Calculated properties

When TiW3 in Cmmm is calculated with GGA-PBEsol, the volume is 15.7 Å³ per atom.
When Cs2NaSbCl6 double perovskite in Fm-3m is calculated with r²SCAN, the volume is 31.1 Å³ per atom.
When Sr2H2BrCl in P4mm is calculated with PET-OMAD-S (machine-learned potential), the volume is 19.9 Å³ per atom.
We ran GGA-PBEsol on AlGaInN3 in P3m1 ((0001) biaxial strain, ε = -1.6%) and found that its volume is 12.1 Å³ per atom.
We ran GGA-PBEsol on CaF2 in Fm-3m (remark: doubtful) and found that its volume is 13.3 Å³ per atom. When it is measured, the volume is 13.58 Å³/atom (diffraction).
When ordered AlP0.5Sb0.5 in P-4m2 is calculated with PET-OMAD-S+D3(BJ) (machine-learned potential), the volume is 23.7 Å³ per atom.
We ran r²SCAN on AlB2-type TaB2 in P6/mmm and found that its volume is 9.1 Å³ per atom. Measurements on it find a volume of 8.93 Å³/atom (diffraction).
We ran vdW-DF on NiSi2 in Fm-3m (-2.25% uniaxial strain along [001]) and found that its volume is 14.2 Å³ per atom. In experiments on unstrained NiSi2 (Fm-3m), the volume is 13.17 Å³/atom (diffraction).
We ran r²SCAN on Na3As-type rubidium antimonide and found that its volume is 49.4 Å³ per atom.
When ScNi2Si2 in I4/mmm is calculated with DFT-LDA, the volume is 13.2 Å³ per atom.
When B2 nickel monoaluminide is calculated with GGA-PBEsol, the volume is 11.7 Å³ per atom. In the lab, it shows a volume of 11.96 Å³/atom (diffraction).
When rhombohedral Al4C3 in R-3m (at 5 GPa) is calculated with GGA-PBE, the volume is 11.3 Å³ per atom. Measurements on Al4C3 (R-3m) at ambient pressure find a volume of 11.42 Å³/atom (diffraction).
We ran r²SCAN on CaMg2Bi2 in P-3m1 and found that its volume is 30.1 Å³ per atom. In experiments on it, the volume is 29.76 Å³/atom (diffraction).
We ran r²SCAN on cubic diamond (carbon) ((001) biaxial strain, ε = -1.6%) and found that its volume is 5.5 Å³ per atom. In experiments on unstrained C (Fd-3m), the volume is 5.67 Å³/atom (diffraction).
When pyrite-type silicon diphosphide is calculated with GGA-PBEsol, the volume is 15.4 Å³ per atom. Measurements on it find a volume of 15.28 Å³/atom (diffraction).
We ran BLYP on gold (Au) in Fm-3m ((110) biaxial strain, ε = -1.5%) and found that its volume is 19.7 Å³ per atom. Experimentally, unstrained Au (Fm-3m) has a volume of 16.88 Å³/atom (293 K, diffraction).
When antifluorite beryllium carbide is calculated with PET-MAD-S 1.6 (machine-learned potential), the volume is 6.7 Å³ per atom. When it is measured, the volume is 6.77 Å³/atom (diffraction).
When AuInPd2 in P-3m1 is calculated with r²SCAN, the volume is 17.3 Å³ per atom.
When body-centered cubic rubidium is calculated with AM05, the volume is 91.2 Å³ per atom. Experiment gives it a volume of 88.70 Å³/atom (90 K, diffraction).
We ran CHGNet 0.3.0 (machine-learned potential) on cubic lithium antimonide and found that its volume is 17.7 Å³ per atom. When it is measured, the volume is 17.75 Å³/atom (diffraction).
When ordered In0.25Al0.75Sb in P-43m is calculated with GGA-PBE, the volume is 31.5 Å³ per atom.
We ran PET-OMat-S+D3(BJ) (machine-learned potential) on zinc blende boron antimonide and found that its volume is 17.8 Å³ per atom.
When fcc calcium in Fm-3m ((111) biaxial strain, ε = +2%) is calculated with MEAM (force field), the volume is 44.5 Å³ per atom. Measurements on unstrained Ca (Fm-3m) find a volume of 43.63 Å³/atom (299 K, diffraction).
When ordered Al0.5Ga0.5P in R3m is calculated with r²SCAN, the volume is 20.4 Å³ per atom.
When tetragonal diplatinum silicide is calculated with SevenNet-l3i5 (machine-learned potential) (remark: doubtful: this method may have relaxed the cell to another structure than the given one), the volume is 15.8 Å³ per atom. When Pt2Si (I4/mmm) is measured, the volume is 15.49 Å³/atom (diffraction).
We ran WC on half-Heusler NiSbSc and found that its volume is 18.3 Å³ per atom.
We ran GGA-PBE on CuPt in P-6m2 and found that its volume is 14.1 Å³ per atom.
When A15 IrNb3 is calculated with SevenNet-l3i5 (machine-learned potential), the volume is 17.4 Å³ per atom. As measured, it has a volume of 16.92 Å³/atom (diffraction).
When sphalerite zinc selenide is calculated with GGA-PBEsol, the volume is 22.3 Å³ per atom. When it is measured, the volume is 22.76 Å³/atom (diffraction).
When AgAl2Cu in Fm-3m is calculated with GGA-PBEsol, the volume is 14.6 Å³ per atom.
When palladium ditelluride (PdTe2) in P-3m1 is calculated with WC, the volume is 24.5 Å³ per atom. As measured, it has a volume of 23.90 Å³/atom (113 K, diffraction).
When Pt in Fm-3m is calculated with r²SCAN, the volume is 15.3 Å³ per atom. In the lab, it shows a volume of 15.08 Å³/atom (diffraction).